Computed values

compound & symmetry & system & method & remark & result & lab value \\
\hline
dicobalt silicide (Co2Si) & Fm-3m & - & r²SCAN & without LO-TO splitting & top zone-centre optical mode 432 cm^-1 & - \\
Y3As2Bi & P-3m1 & - & LDA+U & - & mean density of states in a window of roughly ±0.2 eV centred on EF 0.242 states/eV per atom & - \\
LaRhGe & P4/nmm & - & HSE06 & - & volume 22.4 A^3/atom & - \\
Zr2PdSi2 & Immm & - & HSE06 & - & frequency of the lowest Γ-point optical mode (negative values denote imaginary frequencies) 138.5 cm^-1 & - \\
MgHfPtZn & F-43m & +0.75% (001) biaxial strain & r²SCAN & - & volume 16.9 A^3/atom & - \\
MgZnGeSe4 & I-4 & - & WC & doubtful & hole effective mass mh* harmonically averaged over directions 0.557 m_e & - \\
AlGaCO & Pmm2 & - & HSE06 & - & theoretical bandgap 1.91 eV & - \\
HfPdTe4 & P-3m1 & - & r²SCAN & - & volume 29.8 A^3/atom & - \\
TiIrSi & P-62m & - & r²SCAN & - & bulk resistivity at room temperature 148.5 μΩ cm & - \\
NiAs-type aluminum arsenide & P6_3/mmc & - & LDA & - & volume 17.6 A^3/atom & AlAs (F-43m): volume 22.67 Å³/atom (diffraction) \\
Fe7Al2 & P-3m1 & (0001) plane strained biaxially by +3.6%, remaining dimensions unchanged & MACE-MPA-0 (machine-learned potential) & - & strain energy 37.81 meV atom⁻¹; average in-plane stress (tensile positive) 12.84 GPa & - \\
Mg3Hf2ZrNi6 & Immm & - & PET-OMat-S (machine-learned potential) & - & bulk elastic modulus 123 GPa & - \\